When monoclinic ordered Cd0.6Zn0.4S0.4Se0.6 (space group Cm) is calculated with Stillinger-Weber (force field), the lowest zone-center optical phonon frequency (negative if imaginary) is 67.00 1/cm. We ran revPBE on a lead substitutional on aluminum in hexagonal aluminum diboride (space group P6/mmm) (1 in 18) and found that its mean density of states in a window of roughly ±0.4 eV centred on EF is 0.115 states/eV per atom. When a neutral vacant silver site (site 1 of 4) in orthorhombic silver tin antimonide (Ag6SnSb) (space group Pmm2) (32-atom cell) is calculated with DFT-PBE, the average outward breathing displacement of the defect's nearest neighbours is -0.036 Å and the maximum atomic displacement in the host lattice is 0.084 Å. Measurements on Fe3Sn (P63/mmc) find an ordered moment of 2.27 μB (D0_19, for Fe, 77 K). When hexagonal Fe3Sn intermetallic (space group P63/mmc) is calculated with DFT-PBEsol, the mean density of states in a window of roughly ±0.2 eV centred on EF is 0.639 states/eV per atom, the spin polarization near EF is -5.07 % and the maximum local spin moment is 2.271 μB. We ran PET-OMat-S (machine-learned potential) on trigonal ordered Ga0.5Al0.5P(11-20) (space group P3m1) (7.8 Å film) and found that its surface energy σ is 0.73 J m-2. We ran r2SCAN+rVV10 on a neutral vacant gallium site in tetragonal YTi2Ga4 intermetallic (space group I4/mmm) (28-atom cell) and found that its mean density of states in a window of roughly ±0.4 eV centred on EF is 0.728 states/eV per atom. We ran DFT (LDA) on the (1 1 0) surface of tetragonal yttrium scandium indium nitride (YScInN3) (space group I4mm) (4.7 Å film) (remark: doubtful: it includes the strain energy of another functional's geometry) and found that its surface energy σ is 1.15 J m-2. When a neutral vacant titanium site (next to 3 C and 3 N) in rhombohedral Ti4CN3 (space group R-3m) (32-atom cell) is calculated with DFT-PBEsol, the average outward breathing displacement of the defect's nearest neighbours is 0.059 Å and the maximum atomic displacement in the host lattice is 0.086 Å. We ran DFT (LDA) on an antimony substitutional on silicon (site 5 of 6) in trigonal Si3CGe2 (space group P3m1) (5.56% Sb) (remark: doubtful) and found that its total magnetization of the cell is 0.000 μB and its maximum local spin moment is 0.000 μB. We ran PBE+D3 on triclinic ordered Sn0.5Si0.25Ge0.25O2 (space group P1) and found that its computed electronic band gap is 2.39 eV. We ran DFT-r2SCAN on tetragonal gold dioxide(0 0 1) (space group I41/amd) (4.7 Å film) and found that its mean density of states in a window of roughly ±0.2 eV centred on EF is 1.428 states/eV per atom. When LiGeNbO5 (Pnma) is measured, a = 7.738, b = 6.706, c = 7.512 Å (diffraction, on the paper's own axes). When orthorhombic LiGeNbO5 (space group Pnma) is calculated with DFT-PBE, the cell parameter a is 7.860 Å, the unit-cell edge length b is 6.770 Å, the unit-cell parameter c is 7.606 Å, the crystallographic density Dx is 4.143 g/cm³, the average distance from each atom to its closest neighbor is 1.811 Å and the mean bond length at the Nb site for 5-fold coordination is 1.959 Å.